Q: What does DFT (PBE) give for BN [P6̄m2] (applied [11̄00]–[0001] shear of +1.5%)?
A: The theoretical min. direct gap is 4.417 eV.
Measurements on BN (hexagonal (layered), P63/mmc) find a smallest direct gap of 6.42 eV (film, 300 K, photocurrent excitation spectroscopy).

Task: estimate the BLYP+D3 result for Mg₂Zn₂S₃Se [P3m1].
Answer: theoretical min. direct gap 2.183 eV